{"compound": "cubic O3ReSr", "space_group": "No. 221", "method": "HSE06", "ΔEf [eV per atom]": -2.1}
{"compound": "monoclinic AgCs2O", "space_group": "No. 12", "method": "r²SCAN", "mass density [g/cm^3]": 4.77, "energy above the convex hull of competing phases [meV atom⁻¹]": 109, "energy of cohesion [eV per atom]": 2.50}
{"compound": "hexagonal GaNZr2", "space_group": "No. 194", "method": "PBE", "rigidity modulus [GPa]": 91, "Young's modulus of elasticity [GPa]": 227}
{"compound": "hexagonal Mo3P5", "space_group": "No. 187", "method": "r²SCAN", "cell volume per atom [Å3/atom]": 16}
{"compound": "tetragonal Mn2NZn2", "space_group": "No. 139", "method": "PBE", "mass density [g/cm^3]": 7.06, "energy above the convex hull of competing phases [meV atom⁻¹]": 87, "energy of cohesion [eV per atom]": 3.14, "D(EF) [per eV per atom]": 0.63}
{"compound": "monoclinic Cd2Hg3O4", "space_group": "No. 12", "method": "r²SCAN", "ΔEf [eV per atom]": -0.7}
{"compound": "orthorhombic Cu5Ni2O8", "space_group": "No. 71", "method": "r²SCAN", "site magnetic moment (max.) [Bohr magnetons]": 0.67, "magnetization [T]": 0.06, "absolute DOS spin polarization at EF [%]": 70}
{"compound": "monoclinic In2MoO4", "space_group": "No. 15", "method": "PBE", "theoretical Eg (direct) [eV]": 1.78}
{"compound": "NaLiTe", "space_group": "P63/mmc", "system": "no spin", "method": "r²SCAN", "ΔEf [eV per atom]": -1.1}
{"compound": "Li3Ni2RuO6", "space_group": "C2/m", "method": "r2SCAN+U", "ΔEf [eV per atom]": -1.7}
{"compound": "tetragonal Cl4K2Pd", "space_group": "No. 123", "method": "PBE", "ΔEf [eV per atom]": -1.4, "expt.": "formation enthalpy -1082 kJ/mol (298 K)"}
{"compound": "triclinic Cu2O6TcZn", "space_group": "No. 2", "method": "r²SCAN", "ΔEf [eV per atom]": -1.2}
{"compound": "Pt3Te4", "space_group": "P-3m1", "method": "r2SCAN+rVV10", "magnetic moment [μB per atom]": 0.0}
{"compound": "monoclinic FeGaO3", "space_group": "No. 8", "method": "r²SCAN", "magnetic moment [μB per atom]": 0.0, "expt.": "FeGaO3 (orthorhombic Pc2_1n, Pna21): saturation moment per atom 0.09 μB (ceramic, 5 K, vibrating sample magnetometry)"}
{"compound": "monoclinic HgS5Sr4", "space_group": "No. 12", "system": "no spin", "method": "r²SCAN", "cell volume per atom [Å3/atom]": 28}
{"compound": "tetragonal Ag2BaP4", "space_group": "No. 139", "method": "r²SCAN", "cell volume per atom [Å3/atom]": 22}